Calculated properties

- Ga$_{8}$Te$_{4}$Se$_{3}$S (P3m1, trigonal): PET-OMat-S+D3(BJ) (machine-learned potential) V/N 26.8 A^3/atom
- AlGa3As4 (Cm): DFT (PBE) V/N 23.7 A^3/atom
- ordered Hg$_{0.5}$Zn$_{0.5}$Se (R3m, rhombohedral): DFT (r2SCAN) V/N 26.0 A^3/atom
- GaIn$_{2}$AlTe$_{4}$ (I222, orthorhombic): AM05 V/N 29.4 A^3/atom
- Hg$_{2}$MgTe$_{3}$ (I-4m2, tetragonal): PBE+D3 V/N 33.9 A^3/atom
- Sn$_{2}$SiGe$_{3}$ (P3m1, trigonal): DFT (r2SCAN) V/N 26.2 A^3/atom
- Nb$_{2}$LiNaBr$_{12}$ (Pc, monoclinic): PBE+D3(BJ) V/N 28.7 A^3/atom
- rock-salt YAs (Fm-3m, cubic): DFT (PBEsol) V/N 23.7 A^3/atom [measured: volume 24.21 Å³/atom (diffraction)]